First-principles data

Hf2TiO6 in I4/mmm
functional: GW (G0W0 from PBE)
calculated E_g (direct): 3.047 eV

Pb2CdS2Se in P3m1
functional: GW (G0W0 from PBE)
calculated E_g (direct): 1.145 eV

YLuAl2O6 in P-3m1, (0001) biaxial strain, ε = -0.8%
functional: HSE06@PBE
calculated E_g (direct): 5.755 eV

CdZnSeTe in Pmm2, -2.4% biaxial strain in the (100) plane
functional: B3LYP
calculated E_g (direct): 1.801 eV

Ba2SrTeO6 in R-3
functional: HSE06@PBE
calculated E_g (direct): 5.394 eV

BaTiO2S in P4/mmm
functional: GW (G0W0 from PBE)
calculated E_g (direct): 1.724 eV

MgCuP in Pnma, +1.5% [100]/[001] shear strain
functional: HSE06
calculated E_g (direct): 1.445 eV

SiO2 in P6322
functional: SCAN
calculated E_g (direct): 6.169 eV
observed: SiO2 (P42/mnm): optical gap 8.75 eV (single crystal, 290 K, optical absorption threshold)

GeSn2ZnO4 in Imm2, P = 3 GPa
functional: HSE06@PBE
calculated E_g (direct): 2.057 eV

Pb2SnTiO6 in P4mm
functional: PBE
calculated E_g (direct): 2.047 eV

InAl2N3 in Cc
functional: PBE0@PBE
calculated E_g (direct): 3.878 eV

SrTiO3 in P4mm
functional: GW (G0W0 from PBE)
calculated E_g (direct): 3.859 eV
observed: SrTiO3 (Pm-3m): smallest direct gap 3.85 eV (spectroscopic ellipsometry at room temperature)

InGaN2 in P3m1
functional: PBE
calculated E_g (direct): 0.372 eV
observed: In0.5Ga0.5N (alloy, wurtzite, P63mc): band gap 1.75 eV (film, 295 K, optical absorption)

molybdenum sulfide selenide in P-3m1, (0001) biaxial strain, ε = +3.6%
functional: HSE06
calculated E_g (direct): 1.776 eV

Sc2InAlO6 in P-6m2, on the lattice of Sc2GaAlO6
functional: PW91
calculated E_g (direct): 3.237 eV

WMo3O12 in Pm
functional: PBE
calculated E_g (direct): 2.215 eV

Sc2GaN3 in P-3m1, +0.5% biaxial strain in the (0001) plane
functional: PBEsol
calculated E_g (direct): 1.970 eV

cadmium metavanadate in Fm-3m
functional: PBE
remark: doubtful: the gap is so narrow that the bands may be crossed or inverted
calculated E_g (direct): 0.053 eV

Ga2SeS, two-dimensional crystal
functional: HSE06@PBE
calculated E_g (direct): 3.241 eV

InBiNb2S4Se4, sheet
functional: HSE06
calculated E_g (direct): 1.017 eV

rhombohedral barium titanate
functional: GW (G0W0 from LDA)
calculated E_g (direct): 4.788 eV
observed: BaTiO3 (P4mm): smallest direct gap 3.05 eV (298 K, optical absorption)

TaO2Br in P4/mmm
functional: WC
calculated E_g (direct): 2.095 eV

Mo2SeTe3 in Imm2, (010) biaxial strain, ε = -1%
functional: rev-vdW-DF2
calculated E_g (direct): 0.819 eV

Al3PAs2 in I-4m2, under uniaxial strain of -1.5% in the [100] direction
functional: HSE06@PBE
calculated E_g (direct): 2.462 eV